{"formula": "scandium gallium aluminum nitride ScGa3Al3N7", "sg": "R3m, #160", "case": "Zn dopant on a Ga site (site 2 of 3), 16.7% Zn", "xc": "DFT (r2SCAN)", "lattice parameter along the a axis [Å]": 2.965, "unit-cell parameter c [Å]": 50.93, "mean distance between the dopant and its 6 nearest neighbours [Å]": 2.180, "relative change in volume per atom [%]": 0.553}
{"formula": "intermetallic Ca4ZnSn2", "sg": "R-3m, #166", "xc": "DFT (r2SCAN)", "lattice parameter along the a axis [Å]": 5.333, "unit-cell parameter c [Å]": 26.09}
{"formula": "Ag3Al5", "sg": "P3m1", "case": "Zn substituting for Al (site 6 of 10), 3.33% Zn", "xc": "DFT (r2SCAN)", "remark": "doubtful: differences from other cells or methods may come from unequal k-meshes, smearings or other settings", "lattice parameter along the a axis [Å]": 2.893, "unit-cell parameter c [Å]": 36.16, "mean distance between the dopant and its 12 nearest neighbours [Å]": 2.852, "relative change in volume per atom [%]": -0.206}
{"formula": "intermetallic Pt3Ag5", "sg": "R-3m, #166", "xc": "DFT (r2SCAN)", "lattice parameter along the a axis [Å]": 5.643, "unit-cell parameter c [Å]": 14.17}
{"formula": "Sr2Pt4Ga3Si", "sg": "C222", "case": "Ge substituting for Ga (4-fold site), 1 in 9", "xc": "DFT (r2SCAN)", "remark": "doubtful: a reported test of magnetic order or of stability may not show what is said of it", "lattice parameter along the a axis [Å]": 5.940, "cell length b [Å]": 6.547}
{"formula": "V12Pt3As", "sg": "Pmmm", "xc": "DFT (r2SCAN)", "lattice parameter along the a axis [Å]": 4.767, "cell length b [Å]": 4.775, "unit-cell parameter c [Å]": 9.529}
{"formula": "Pt2Pd3", "sg": "I4/mmm", "case": "Au substituting for Pd (next to 8 Pd and 4 Pt), 1 in 15", "xc": "DFT (r2SCAN)", "lattice parameter along the a axis [Å]": 2.776, "unit-cell parameter c [Å]": 19.62, "mean distance between the dopant and its 12 nearest neighbours [Å]": 2.794, "relative change in volume per atom [%]": 0.681}
{"formula": "strontium lanthanum nickel oxide SrLaNiO4", "sg": "Cmcm, #63", "xc": "DFT (r2SCAN)", "lattice parameter along the a axis [Å]": 5.410, "cell length b [Å]": 12.26, "unit-cell parameter c [Å]": 5.424, "crystallographic density Dx [g cm⁻³]": 6.445, "average nearest-neighbour interatomic distance [Å]": 2.086, "average distance d_avg from Sr to the 9 nearest atoms [Å]": 2.635}
{"formula": "intermetallic CrRh7", "sg": "Fm-3m, #225", "xc": "DFT (r2SCAN)", "lattice parameter along the a axis [Å]": 7.589}
{"formula": "Sn2Ge3SiN8", "sg": "Imm2, #44", "case": "C dopant on a Ge site (4-fold site), 1 in 6", "xc": "DFT (r2SCAN)", "lattice parameter along the a axis [Å]": 5.840, "cell length b [Å]": 6.092}
{"formula": "intermetallic Ti3CuAl2", "sg": "P2/m, #10", "xc": "DFT (r2SCAN)", "lattice parameter along the a axis [Å]": 4.847, "cell length b [Å]": 5.519, "unit-cell parameter c [Å]": 6.887}
{"formula": "ZnCN2", "sg": "C2, #5", "case": "Zr dopant on a Zn site, 1 in 8", "xc": "DFT (r2SCAN)", "lattice parameter along the a axis [Å]": 10.20, "cell length b [Å]": 8.829, "unit-cell parameter c [Å]": 5.413, "mean distance between the dopant and its 4 nearest neighbours [Å]": 2.185, "relative change in volume per atom [%]": -1.533}
{"formula": "L12 Mn3Pt", "sg": "Pm-3m", "expt.": "a = 3.83 Å", "xc": "DFT (r2SCAN)", "lattice parameter along the a axis [Å]": 3.934}
{"formula": "CoTeS2", "sg": "R-3m, #166", "case": "P dopant on a S site, 12.5% P", "xc": "DFT (r2SCAN)", "lattice parameter along the a axis [Å]": 3.415, "unit-cell parameter c [Å]": 22.81, "mean distance between the dopant and its 3 nearest neighbours [Å]": 2.228, "relative change in volume per atom [%]": 0.154}
{"formula": "Sn3Si5Ge8", "sg": "I-4, #82", "case": "Ga dopant on a Si site (site 2 of 3), 1 in 10", "xc": "DFT (r2SCAN)", "lattice parameter along the a axis [Å]": 5.750, "unit-cell parameter c [Å]": 23.13, "mean distance between the dopant and its 4 nearest neighbours [Å]": 2.455, "relative change in volume per atom [%]": 0.522}
{"formula": "Si7Ge3Sn4", "sg": "P1, #1", "case": "Sb dopant on a Sn site (next to 1 Si and 3 Sn), 1 in 8", "xc": "DFT (r2SCAN)", "lattice parameter along the a axis [Å]": 4.090, "cell length b [Å]": 5.680, "unit-cell parameter c [Å]": 15.09, "mean distance between the dopant and its 4 nearest neighbours [Å]": 2.770, "relative change in volume per atom [%]": 0.065}
{"formula": "manganese hafnium arsenide MnHfAs2", "sg": "P-3m1, #164", "case": "P dopant on an As site (next to 6 Hf), 25% P", "xc": "DFT (PBEsol)", "lattice parameter along the a axis [Å]": 3.637, "unit-cell parameter c [Å]": 11.74, "mean distance between the dopant and its 6 nearest neighbours [Å]": 2.542, "relative change in volume per atom [%]": -3.797}
{"formula": "rocksalt SrPo", "expt.": "a = 6.796 Å (diffraction), density 6.3 g/cm³ (halite type)", "xc": "hybrid DFT (HSE06)", "lattice parameter along the a axis [Å]": 6.846, "crystallographic density Dx [g cm⁻³]": 6.141, "average nearest-neighbour interatomic distance [Å]": 3.423, "minimum distance between any two atoms [Å]": 3.423}
{"formula": "CsCl-type InRh", "sg": "Pm-3m, #221", "case": "Si dopant on a Rh site, 1 in 16", "xc": "DFT (r2SCAN)", "lattice parameter along the a axis [Å]": 3.216, "mean distance between the dopant and its 8 nearest neighbours [Å]": 2.827, "relative change in volume per atom [%]": 1.077}
{"formula": "intermetallic AgAuAl2", "sg": "P-1, #2", "xc": "DFT (r2SCAN)", "lattice parameter along the a axis [Å]": 6.309, "cell length b [Å]": 6.545, "unit-cell parameter c [Å]": 6.574, "crystallographic density Dx [g cm⁻³]": 8.799, "average nearest-neighbour interatomic distance [Å]": 2.620, "average distance d_avg from Ag to the 11 nearest atoms [Å]": 2.854}
{"formula": "intermetallic AuAgPd2In2", "sg": "Cm, #8", "xc": "DFT (r2SCAN)", "remark": "doubtful: two programs disagree under PBEsol", "lattice parameter along the a axis [Å]": 7.822, "cell length b [Å]": 4.693}
{"formula": "titanium niobium silicide TiNbSi", "sg": "P-62m, #189", "xc": "DFT (r2SCAN)", "lattice parameter along the a axis [Å]": 6.800, "unit-cell parameter c [Å]": 3.560, "crystallographic density Dx [g cm⁻³]": 5.901, "average nearest-neighbour interatomic distance [Å]": 2.579, "minimum distance between any two atoms [Å]": 2.476}
{"formula": "cinnabar (HgS)", "sg": "P3_221, #154", "case": "Ge dopant on a S site, 1 in 12", "xc": "r2SCAN+D3(BJ)", "lattice parameter along the a axis [Å]": 4.165, "unit-cell parameter c [Å]": 9.502, "mean distance between the dopant and its 2 nearest neighbours [Å]": 2.514, "relative change in volume per atom [%]": 0.009}
{"formula": "Rb2K4AsBi", "sg": "Amm2", "xc": "hybrid DFT (HSE06)", "lattice parameter along the a axis [Å]": 10.59, "cell length b [Å]": 6.214, "unit-cell parameter c [Å]": 10.75, "crystallographic density Dx [g cm⁻³]": 2.870, "average nearest-neighbour interatomic distance [Å]": 3.480, "average distance d_avg from As to the 11 nearest atoms [Å]": 3.768}
{"formula": "SnGeSe2", "sg": "P3m1, #156", "case": "Bi dopant on a Ge site (site 2 of 3), 1 in 9", "xc": "DFT (r2SCAN)", "lattice parameter along the a axis [Å]": 4.053, "unit-cell parameter c [Å]": 22.00, "mean distance between the dopant and its 6 nearest neighbours [Å]": 2.986, "relative change in volume per atom [%]": 1.126}
{"formula": "Cr2HfZrN4", "sg": "R3m", "case": "W substituting for Cr (site 1 of 2), 1 in 8", "xc": "DFT (PBEsol)", "lattice parameter along the a axis [Å]": 3.096, "unit-cell parameter c [Å]": 29.28, "mean distance between the dopant and its 6 nearest neighbours [Å]": 2.130, "relative change in volume per atom [%]": 0.841}
{"formula": "zirconium indium nitride Zr4InN3", "sg": "P6_3/mmc, #194", "case": "O dopant on a N site (site 2 of 2), 1 in 18", "xc": "DFT (r2SCAN)", "lattice parameter along the a axis [Å]": 3.263, "unit-cell parameter c [Å]": 25.55, "mean distance between the dopant and its 6 nearest neighbours [Å]": 2.322, "relative change in volume per atom [%]": 0.015}
{"formula": "Ba2Cs2AsSb", "sg": "P4mm, #99", "xc": "hybrid DFT (HSE06)", "lattice parameter along the a axis [Å]": 5.865, "unit-cell parameter c [Å]": 8.666, "crystallographic density Dx [g cm⁻³]": 4.106, "average nearest-neighbour interatomic distance [Å]": 3.458, "average Cs nearest-neighbor distance [Å]": 3.685}
{"formula": "potassium copper oxide K3Cu2O4", "sg": "Cmcm, #63", "xc": "DFT (r2SCAN)", "lattice parameter along the a axis [Å]": 6.087, "cell length b [Å]": 8.979, "unit-cell parameter c [Å]": 10.83}
{"formula": "zirconium silicide Zr2Si", "sg": "I4/mcm, #140", "case": "Cr dopant on a Zr site, 6.25% Cr", "xc": "DFT (r2SCAN)", "lattice parameter along the a axis [Å]": 6.581, "unit-cell parameter c [Å]": 5.291, "mean distance between the dopant and its 15 nearest neighbours [Å]": 3.180, "relative change in volume per atom [%]": -1.556}
{"formula": "AsS2", "sg": "P2_1, #4", "case": "Te dopant on a S site (site 6 of 8), 6.25% Te", "xc": "rVV10", "lattice parameter along the a axis [Å]": 7.292, "cell length b [Å]": 10.28, "unit-cell parameter c [Å]": 7.960, "mean distance between the dopant and its 2 nearest neighbours [Å]": 2.678, "relative change in volume per atom [%]": 3.540}
{"formula": "wurtzite-stannite HgCu2SiS4", "case": "Ge dopant on a Hg site, 1 in 4", "xc": "DFT (r2SCAN)", "lattice parameter along the a axis [Å]": 7.761, "cell length b [Å]": 6.374, "unit-cell parameter c [Å]": 6.223, "mean distance between the dopant and its 4 nearest neighbours [Å]": 2.600, "relative change in volume per atom [%]": 0.128}